DFT results

## tetragonal Ba122 (100) surface in I4/mmm, 5.9 Å thick
DFT (PBE) results
remark: doubtful
WF: 3.27 eV
expt.: BaFe2As2 (122-type iron arsenide, I4/mmm): work function 1.8 eV ((001) face, photoemission spectroscopy)

## CuZn2InSe4 in I-42m, neutral Cu-on-Se antisite, 32-atom cell, from the pure elements
DFT (PBEsol) results
formation energy E_f: 3.55 eV

## ordered GaTe0.375Se0.375S0.25 in P3m1, neutral missing Se atom (VSe) (site 2 of 3), 48-site supercell, all Δμ = 0 relative to the elemental phases
PBE+D3(BJ) results
formation energy E_f: 3.06 eV

## AuBr3Rb in C2/m
DFT (PBE) results
lattice constant a: 12.92 Å
unit-cell parameter b: 7.491 Å
unit-cell parameter c: 8.507 Å
ρ_calc: 4.743 g/cm3
mean nearest-neighbor separation: 2.699 Å
conventional unit cell angle β: 117.4 °

## ordered Hf0.5Zr0.5N in P-6m2
DFT (PBE) results
C44: 112.0 GPa
ν_VRH: 0.253

## ordered Hf0.75Ti0.25O2 in P-43m, neutral missing Hf atom (VHf), supercell of 24 atoms
r2SCAN meta-GGA results
cell spin magnetic moment: 4 Bohr magnetons
maximum site-projected spin moment: 0.503 Bohr magnetons

## BCa3N3 (110) surface in P4/mmm, 5.1 Å thick
revPBE results
ionization potential: 2.40 eV

## As2BaCa2 in Cmc2_1
DFT (PBEsol) results
heat of formation: -1.15 eV atom⁻¹

## NiCu4Al5 in Cm, (010) surface, 6.1 Å film
DFT (PBE) results
WF: 4.63 eV

## CsPbI2Br perovskite in P4/mmm
PBE+D3(BJ) results
remark: doubtful: it includes the strain energy of another functional's geometry
enthalpy of mixing ΔH_mix from the Pm-3m end members CsPbBr3 and CsPbI3: 2.830 meV atom⁻¹

## ordered Zr0.5Ti0.5Si in Pmn2_1
r2SCAN meta-GGA results
volume: 16.2 Å3/atom

## ZnSiO3 in C2/m
DFT (PBE) results
lowest Γ-point phonon frequency excluding acoustic modes (imaginary reported as negative): 104.6 cm^-1
one-third of the trace of the high-frequency dielectric tensor: 3.751

## GeIrPtSi in P2_1/m
DFT (PBEsol) results
minimum nearest-neighbour distance: 2.379 Å

## epsilon-Ag3Sn in Pmmn, (100) surface, 9.8 Å film
DFT (PBE) results
mean nearest-neighbor separation: 2.966 Å
film thickness measured between the outermost atomic centers: 7.414 Å
minimum nearest-neighbour distance: 2.945 Å

## monoclinic cobalt monogermanide (110) surface, 3.6 Å thick
DFT (PBE) results
mean density of states in a window of roughly ±0.2 eV centred on E_F: 0.955 states/eV per atom

## HfSnTe4 in Imma, Cl-on-Te substitution (ClTe) (next to 2 Hf and 1 Sn), x_Cl = 6.25%
DFT (PBEsol) results
remark: doubtful: the k-mesh, or the interpolation on it, may be too coarse
mean density of states in a window of roughly ±0.4 eV centred on E_F: 0.407 states/eV per atom

## Li5Sn2 in R-3m, neutral Sn vacancy, 28-atom cell, Sn-rich
r2SCAN meta-GGA results
remark: doubtful
formation energy E_f: 1.87 eV

## ordered Hf0.5Ti0.5Si0.5Ge0.5 in Pmmm
DFT-LDA results
mean density of states in a window of roughly ±0.4 eV centred on E_F: 0.599 states/eV per atom

## CuNiZn2 (110) surface in Pmmm, 6.3 Å thick
r2SCAN meta-GGA results
remark: doubtful: it includes the strain energy of another functional's geometry
surface energy σ: 1.40 J m⁻²

## CuS2 in Pa-3, Cl substituting for S, 1 in 16
MS2 results
remark: doubtful: it includes the strain energy of another functional's geometry
substitution energy E_sub: 0.57 eV

## Al2CS (11-20) surface in R3m, 13.8 Å thick
DFT (PBE) results
surface energy σ: 1.14 J m⁻²

## CGe2Si6Sn3 in Cm
SevenNet-0 (machine-learned potential) results
remark: doubtful: it relaxed to a cell whose proportions differ from the given one's by over 8%
heat of formation: 0.27 eV atom⁻¹

## Sc2ZrAs2Se2 in Pmmm, neutral Sc-on-Se antisite (next to 2 Sc and 2 Zr), 28-atom cell, from the pure elements
MACE-MPA-0 (machine-learned potential) results
formation energy E_f: -1.03 eV

## Zr4CN in Cmmm, (010) surface, 15.3 Å film
PW91 results
remark: doubtful: it includes the strain energy of another functional's geometry
surface energy σ: 1.85 J m⁻²